Compound, Space group, System, Theory, Remark, Result, experiment
ordered Sc0.5Al0.5N, P3m1, at 7.5 GPa, GGA-PBEsol, without LO-TO splitting, highest phonon wavenumber at q = 0 (without LO–TO splitting) 688 cm-1, -
InLaLu2, P4/mmm, -, r²SCAN, -, average volume per atom 29.2 Å3/atom, -
AlCaGaSe4, Cmcm, -, TM, -, average volume per atom 26.0 Å3/atom, -
alpha-silver gallium oxide, -, -1.5% uniaxial strain along [1-100], r²SCAN, -, average volume per atom 11.9 Å3/atom, "unstrained AgGaO2 (Pna21): volume 13.59 Å³/atom (293 K, diffraction)"
lanthanum oxybromide (LaOBr), P4/nmm, at 0.5 GPa, GGA-PBEsol, -, lowest zone-centre optic mode frequency (negative when imaginary) 94.44 cm-1, -
tricalcium silicate (Ca3SiO5), P-43m, -, M05, -, theoretical minimum direct band gap 6.059 eV, -
ordered MgGa1.5Al0.5O4, R3m, -, GGA-PBEsol, -, second-order elastic constant C13 102.0 GPa; second-order elastic constant C33 316.3 GPa; second-order elastic constant C44 73.32 GPa; Voigt-Reuss-Hill Poisson ratio ν_VRH 0.296; longitudinal acoustic velocity (polycrystalline average) 7.781 km/s; polycrystalline shear wave velocity 4.188 km/s, -
O4Sc4Se3, Amm2, -, OFR2, -, formation energy per atom -2.77 eV/atom, -
Hg2Cd4S3Se3, P3m1, -, HSE, -, formation energy per atom -0.60 eV/atom, -
CsBH4, F-43m, -, r²SCAN, -, lowest zone-centre optic mode frequency (negative when imaginary) 153.8 cm-1; average electronic part of the relative permittivity 2.262; static refractive index n(0) averaged over directions 1.504; optical birefringence (extraordinary minus ordinary) 0.000, CsBH4 (Fm-3m): refractive index 1.498 (at 589 nm)
I6LiTl2Y, Fm-3m, -, GGA-PBEsol, -, theoretical minimum direct band gap 2.333 eV, -
AlPtRuZn, F-43m, -, r²SCAN, -, a-axis lattice constant 6.011 Å; theoretical density 11.88 g/cm3; mean distance to the closest neighbouring atom 2.603 Å, -
fluorite-type iron disilicide, -, -, HSEsol, -, average volume per atom 12.3 Å3/atom, FeSi2 (P4/mmm): volume 12.47 Å³/atom (diffraction)
LiSr2AgO4, P4/mmm, -, HSE, -, lowest zone-centre optic mode frequency (negative when imaginary) 95.76 cm-1, -
H4IK5, Immm, -, PBEsol+D3, -, lowest zone-centre optic mode frequency (negative when imaginary) -69.34 cm-1, -
dhcp palladium, -, -, GGA-PBEsol, -, electronic density of states near the Fermi level (within about 0.2 eV) 2.200 states/eV per atom; Fermi velocity averaged over the Fermi surface 2.377 10⁵ m/s, -